Computed values

* Rb₃NaAuICl₂ (space group Pm): r2SCAN meta-GGA mean distance from the Na site to its 6 nearest neighbours 3.167 Å
* MgCu₅ (space group P6/mmm): r2SCAN meta-GGA volume 13.6 Å³ per atom
* Ni₂PdGe (space group P4/mmm): HSE06 hybrid DFT formation energy -0.28 eV per atom
* CoSnCl₆ (space group R3̄): HSEsol hole mass (harmonic mean over directions) 3.070 m_e, largest spin moment on one atom 2.700 μB
* gamma-TiCu, +2.4% biaxial strain in the (100) plane: DFT (PBEsol) density of states within about 0.2 eV of the Fermi level 0.614 states/eV per atom, mean Fermi velocity 3.923 10⁵ m/s, energy relative to the unstrained cell 8.425 meV/atom, mean in-plane stress, positive in tension 3.939 GPa
* NaRuPb₂O₆ (space group R3): DFT (PBEsol) lowest optical phonon at the zone centre (negative if imaginary) 77.76 cm⁻¹
* SrPbS₂ (space group P4/mmm): ωB97X computed smallest direct gap 5.304 eV
* PdNiSi₂ (space group P4/mmm), on the lattice of PdNiGa2: DFT (PBEsol) density of states within about 0.2 eV of the Fermi level 0.400 states/eV per atom, mean Fermi velocity 6.571 10⁵ m/s, Drude plasma energy (mean over directions) 6.572 eV, Drude plasma energy (in the basal plane) 6.704 eV, Drude plasma energy (along c) 6.299 eV, resistivity times mean free path, ρλ (mean over directions) 9.015 10⁻¹⁶ Ω m²
* Ga2Al2PAs3 (space group Fmm2), -1.5% biaxial strain in the (001) plane: r²SCAN+D4 computed smallest direct gap 1.844 eV
* Sr₂BN₂Br (space group R3̄m): BEEF-vdW computed smallest direct gap 2.917 eV
* PbO₂ (space group Pnma): r²SCAN+rVV10 formation energy -0.98 eV per atom [measured: PbO2 (P42/mnm): formation enthalpy = -65 kcal/mol, or -0.94 eV/atom (291 K)]
* CsRbK₂Cl₄ (space group P2/m): r2SCAN meta-GGA volume 35.2 Å³ per atom
* Nb₃CN₂ (space group Cm): DFT (PBEsol) lowest optical phonon at the zone centre (negative if imaginary) 210.1 cm⁻¹, electron-phonon coupling constant λ 0.282, electrons' mean free path at 300 K 7.248 nm
* ZrTa₂Si₂ (space group P4/mbm): vdW-DF-cx computed band gap 0.00 eV
* geikielite (MgTiO3) (space group R-3), -3.6% uniaxial strain along [1-100]: r2SCAN meta-GGA (remark: without LO-TO splitting) highest zone-center phonon frequency 734 cm⁻¹ [measured: unstrained MgTiO3 (R-3): highest zone-centre phonon = 714 cm⁻¹ (powder, 293 K, Raman spectroscopy)]
* MgSnTe₂ (space group P3m1): DFT (PBEsol) (remark: doubtful) mean electron effective mass 0.28 electron masses
* Cu3PSe4 (space group P-43m): r2SCAN meta-GGA (remark: without LO-TO splitting) highest zone-center phonon frequency 319 cm⁻¹
* BaSrCa₂Ge₂ (space group Pmn2₁), on the lattice of BaSrCa2Sn2: DFT (PBEsol) lowest optical phonon at the zone centre (negative if imaginary) 44.87 cm⁻¹
* Al₂SiS (space group I4̄2d), -2% uniaxial strain along [100]: r2SCAN meta-GGA energy relative to the unstrained cell 1.704 meV/atom, uniaxial stress, positive in tension -1.216 GPa
* In3GaSe3S (space group Cm), +0.5% uniaxial strain along [001]: r²SCAN+D3(BJ) volume 27.6 Å³ per atom
* SrCuSn (space group P6₃/mmc): r²SCAN+D3(BJ)-ATM volume 26.8 Å³ per atom
* SrInAlTe₄ (space group P4/nbm): DD-r²SCANH computed band gap 1.79 eV
* SrCaLaTaO₆ (space group Cm): r2SCAN meta-GGA hole mass (harmonic mean over directions) 3.598 m_e
* Ca₂Co₄Si₂GeSb (space group Amm2): SevenNet-l3i5 (machine-learned potential) formation energy -0.54 eV per atom
* BaPd₂P₄ (space group I4/mmm): DFT-LDA (remark: doubtful: it includes the strain energy of another functional's geometry) formation energy -0.73 eV per atom
* Sc₂TiPtN (space group P4/mmm): DFT (PBEsol) lowest optical phonon at the zone centre (negative if imaginary) 78.24 cm⁻¹
* Mg₃Hf₂TiIr₃Ga₃ (space group Imm2): r2SCAN meta-GGA longest distance from Mg to its first shell of neighbours 3.360 Å
* BiY₃Se₆ (space group Pm): r²SCAN+D3(BJ) mean electron effective mass 0.67 electron masses
* Y₂In (space group P6₃/mmc), +1.2% uniaxial strain along [1-100]: PET-OMat-S (machine-learned potential) (remark: without LO-TO splitting) highest zone-center phonon frequency 159 cm⁻¹
* Mg₅NiO₆ (space group C2/m): HISS hole mass (harmonic mean over directions) 1.266 m_e, largest spin moment on one atom 1.756 μB
* CdSiP2 (space group I-42d), -1% biaxial strain in the (100) plane: DFT (PBEsol) (remark: doubtful) mean electronic relative permittivity 11.05, long-wavelength refractive index (mean over directions) 3.325 [measured: unstrained CdSiP2 (I-42d): refractive index = 3.414 (at 632.8 nm, in the basal plane, 300 K)]
* Cd₄MgS₄Se (space group R3m), +0.8% biaxial strain in the (11-20) plane: DFT (PBEsol) (remark: without LO-TO splitting) highest zone-center phonon frequency 355 cm⁻¹